First-principles data

[DFT-PBEsol] hexagonal B1 Ni1 in P63/mmc, (0001) plane strained biaxially by +3%, remaining dimensions unchanged: calculated band gap = 0.00 eV; vs experiment: unstrained B1 Ni1 (Cmcm): band gap = 0 eV (metallic, no gap)
[DFT-PBE] Hg2SeS in P-4m2, -2.4% biaxial strain in the (100) plane: calculated band gap = 0.00 eV
[DFT-PBEsol] orthorhombic Al5 As3 P1 Sb1 in Imm2, (001) plane strained biaxially by +2.4%, remaining dimensions unchanged: calculated band gap = 1.01 eV
[GW (G₀W₀@PBE)] rhombohedral Al3 Ga1 O6 in R3, +3% [0001] uniaxial strain: calculated band gap = 7.10 eV; vs experiment: Al3 Ga1 O6 (alloy, R-3c): band gap = 7.88 eV (film, XPS energy-loss onset)
[DFT-PBEsol] Pb3S2Se in P-3m1, +1.6% biaxial strain in the (0001) plane: calculated band gap = 0.00 eV
[DFT (LDA)] scheelite-type KO4I: calculated band gap = 1.75 eV
[rSCAN] trigonal Cr4 Hf1 N6 Zr1 in P3m1, same cell size and shape as HfZrTi4N6 (remark: doubtful): calculated band gap = 0.00 eV
[PBE0] monoclinic Ge1 O6 Si1 Ti1 in P2, -2.4% [001] uniaxial strain: calculated band gap = 6.77 eV
[DFT-r2SCAN] monoclinic Ge1 O8 Si2 Zr1 in P2/m, (100) in-plane biaxial strain of +2%: calculated band gap = 2.07 eV
[PBE+D3(BJ)] trigonal Hf1 Pt1 S2 Se2 in P3m1, -1% [1-100] uniaxial strain: calculated band gap = 0.27 eV
[DFT-PBEsol] rhombohedral Al2 As1 P1 in R3m, at 8 GPa: calculated band gap = 1.06 eV
[DFT-HSE06] orthorhombic B6 In1 Sb7 in Fmm2: calculated band gap = 0.00 eV